* trigonal Mg2Sr4Sb2S3 (P-3m1): HSE06 calculated least direct gap 2.24 eV, calculated band gap with spin-orbit coupling 1.31 eV
* monoclinic In2MgK2Cs2As4 (C2/m): HSE06 calculated least direct gap 1.82 eV
* trigonal BaNb2O6 (barium metaniobate) (P-3c1): HSE06 calculated least direct gap 5.70 eV, calculated band gap with spin-orbit coupling 5.38 eV, density 4.96 g/cm³, energy above competing phases -67 meV/atom; vs lab value: BaNb2O6 (phase not stated): density 5.44 g/cm³; BaNb2O6 (C2221): band gap 3.77 eV (powder, diffuse reflectance), band gap 3.84 eV (powder, diffuse reflectance)
* monoclinic ThYAsTe2 (P2_1/m): r2SCAN+rVV10 calculated least direct gap 0.89 eV, calculated band gap with spin-orbit coupling 0.47 eV